Simulation summary

At the SevenNet-l3i5 (machine-learned potential) level, Pb4Nb2O9 (P-3m1) shows a volume of 16.5 Å³ per atom.
At the DFT (PBE) level, hexagonal Sn$_3$La$_5$ (P6$_3$/mcm, no. 193) shows a volume of 34.5 Å³ per atom.
According to MACE-MPA-0+D3(BJ) (machine-learned potential), trigonal ZnCdMg$_2$O$_4$ (P3m1, no. 156) (ordered, space group P3m1, 10% unlike pairs) has a volume of 13.0 Å³ per atom.
At the PET-OMat-S (machine-learned potential) level, Mn2CuAuIn8 (P422) (+2% uniaxial strain along [110]) shows a volume of 20.9 Å³ per atom.
When Cu (Fm-3m) is measured, the volume is 11.81 Å³/atom (diffraction). According to DFT (PBE), fcc Cu has a volume of 11.9 Å³ per atom.
According to DFT (PBEsol), FePdNiPt (P4/mmm) (-1.2% biaxial strain in the (001) plane) has a volume of 12.9 Å³ per atom.
As measured, CdSe (P63mc) has a volume of 28.05 Å³/atom (diffraction). At the PBE+D3(BJ) level, cubic CdSe (F$\bar{4}$3m, no. 216) shows a volume of 29.0 Å³ per atom.
According to SevenNet-0 (machine-learned potential), orthorhombic IrCo$_3$ (Pmm2, no. 25) ((001) biaxial strain, ε = +1%) has a volume of 11.8 Å³ per atom.
At the DFT-LDA level, monoclinic Ga$_2$ScPO$_7$ (Cm, no. 8) (-1.5% uniaxial strain parallel to [010]) shows a volume of 11.3 Å³ per atom.
At the r2SCAN meta-GGA level, orthorhombic Al$_2$InP$_3$ (Pmm2, no. 25) shows a volume of 22.1 Å³ per atom.
At the r2SCAN meta-GGA level, FeSi-type RuSi shows a volume of 13.0 Å³ per atom.
According to PET-OMat-S (machine-learned potential), trigonal NbZrN$_2$ (P$\bar{3}$m1, no. 164) has a volume of 11.9 Å³ per atom.
At the DFT (PBEsol) level, Ca2HfNbO6 (P4/mmm) shows a volume of 13.0 Å³ per atom.
According to PET-MAD-S 1.6 (machine-learned potential), rhombohedral Zn$_3$Mg$_2$S$_4$Se (R3m, no. 160) has a volume of 21.5 Å³ per atom.
At the DFT (PBEsol) level, PbSi2CGe2 (P3m1) shows a volume of 18.3 Å³ per atom.
According to DFT (PBE), rhombohedral TaLaMg$_2$O$_6$ (R$\bar{3}$, no. 148) has a volume of 13.1 Å³ per atom.
At the DFT (PBEsol) level, CdZnF4 (Cmmm) shows a volume of 13.4 Å³ per atom.
According to DFT (PBE), monoclinic Ni$_5$Ir$_3$Ge$_2$Si$_6$ (Pm, no. 6) ((001) biaxial strain, ε = +1%) has a volume of 13.7 Å³ per atom.
According to DFT (PBE), Hf3ZrO8 (P1) has a volume of 11.3 Å³ per atom.
When PbCsI3 (Pnma) is measured, the volume is 44.39 Å³/atom (293 K, diffraction). At the DFT (PBE) level, cubic PbCsI$_3$ shows a volume of 52.6 Å³ per atom.
At the GFN1-xTB (tight binding) level, orthorhombic AlB$_5$As$_6$ (Amm2, no. 38) shows a volume of 18.1 Å³ per atom.
At the r2SCAN meta-GGA level, SnGeSe2 (P4/mmm) shows a volume of 24.8 Å³ per atom.
According to MACE-MPA-0+D3(BJ) (machine-learned potential), tetragonal ZrHfO$_4$ (P$\bar{4}$m2, no. 115) ((001) biaxial strain, ε = +3.6%) has a volume of 12.0 Å³ per atom.
According to DFT-LDA, orthorhombic AlGa$_5$AsSb$_5$ (Pmm2, no. 25) has a volume of 26.9 Å³ per atom.
At the MACE-MPA-0 (machine-learned potential) level, orthorhombic NbRuO$_4$ (Cmmm, no. 65) ((100) biaxial strain, ε = +2.4%) shows a volume of 12.0 Å³ per atom.
According to WC, tetragonal Ru$_5$W$_2$Ta$_3$ (P4/mmm, no. 123) has a volume of 15.3 Å³ per atom.
At the CHGNet 0.3.0 (machine-learned potential) level, Cu2ZnGeTe4 (I-42m) (+0.5% biaxial strain in the (001) plane) shows a volume of 28.1 Å³ per atom.
At the PET-OMAD-S (machine-learned potential) level, KSrHfBiO6 (F-43m) shows a volume of 14.0 Å³ per atom.
According to DFT (PBEsol), Hg2SeTe (R3m) has a volume of 31.6 Å³ per atom.
At the SevenNet-l3i5 (machine-learned potential) level, Sr2PtTeO6 (I4/m) shows a volume of 13.9 Å³ per atom.
Experimentally, GeSe (Pnma) has a volume of 22.57 Å³/atom (diffraction). According to r2SCAN meta-GGA, rock-salt GeSe (Fm-3m) has a volume of 22.2 Å³ per atom.
In the lab, GaTh (Pnma) shows a volume of 25.58 Å³/atom (diffraction). According to r2SCAN meta-GGA, orthorhombic GaTh (Pnma, no. 62) has a volume of 25.7 Å³ per atom.